Calculated properties

1. Ni₂ZnSi₂ (#164): r2SCAN formation energy -0.37 eV/atom
2. MoIr7 (Fm-3m): r2SCAN formation energy -0.14 eV/atom
3. CuZn₂AlTe₄ (#121): r2SCAN+rVV10 formation energy -0.47 eV/atom
4. PtBe₄Al (#216): r2SCAN formation energy -0.47 eV/atom
5. TaCo₂Al₅ (#139): r2SCAN formation energy -0.43 eV/atom
6. Hg2ZnTe3 (Cc): r2SCAN+rVV10 formation energy -0.28 eV/atom
7. LuPaO₄ (#123): r2SCAN formation energy -3.98 eV/atom
8. LaMn₂P₂ (#139): revTPSS formation energy -0.99 eV/atom
9. Sr6P3N (Ia-3): r2SCAN formation energy -1.05 eV/atom
10. Ru₃PdGa₄ (#123): r2SCAN formation energy -0.42 eV/atom
11. PtIn5 (I4/mcm), no spin: r2SCAN+rVV10 formation energy -0.27 eV/atom
12. TaCoNi₂ (#38): r2SCAN formation energy -0.26 eV/atom
13. ZrFe6Ga6 (Immm): r2SCAN formation energy -0.27 eV/atom
14. CuCrTeO6 (P42nm): r2SCAN formation energy -1.34 eV/atom
15. Mn₂AlN (#194): r2SCAN formation energy -0.44 eV/atom
16. HgSO₄·H₂O (#33): r2SCAN+rVV10 formation energy -1.16 eV/atom
17. NdPtIn (#189): r2SCAN formation energy -1.09 eV/atom
18. Cu₂SiS₃ (#14): r2SCAN formation energy -0.51 eV/atom
19. SrGa₂Ge₂O₈ (#14): r2SCAN+rVV10 formation energy -2.24 eV/atom
20. stannite Ag₂CdGeSe₄: HSE06 formation energy -0.41 eV/atom
21. PuNi3-type ThFe3 (R-3m): r2SCAN formation energy 0.05 eV/atom
22. ScO2H (R-3m): r2SCAN formation energy -2.75 eV/atom [experiment: ScO2H (orthorhombic): formation enthalpy = -1093.3 kJ/mol (298 K)]
23. Cu4MnSe4 (R-3m): r2SCAN formation energy -0.29 eV/atom
24. half-Heusler TiPtSn (F-43m): HSE06 formation energy -0.97 eV/atom
25. Heusler MgNi₂In: PBEsol formation energy -0.20 eV/atom
26. Ag₂Cu₂O₃ (#141): r2SCAN formation energy -0.51 eV/atom
27. VPt3 (Pm-3m): r2SCAN formation energy -0.52 eV/atom [experiment: VPt3 (I4/mmm): formation enthalpy = -110 kJ/mol, or -0.284 eV/atom (direct synthesis calorimetry at 1473 K)]
28. ScP₅ (#11): r2SCAN+rVV10 formation energy -0.55 eV/atom
29. AsTe₃ (#166): r2SCAN+rVV10 formation energy 0.09 eV/atom
30. Y(OH)₂Cl (#11): r2SCAN+rVV10 formation energy -2.36 eV/atom
31. pyrite-type SiN₂: r2SCAN+rVV10 formation energy -0.73 eV/atom
32. Ti₆CN₂ (#136): r2SCAN formation energy -1.23 eV/atom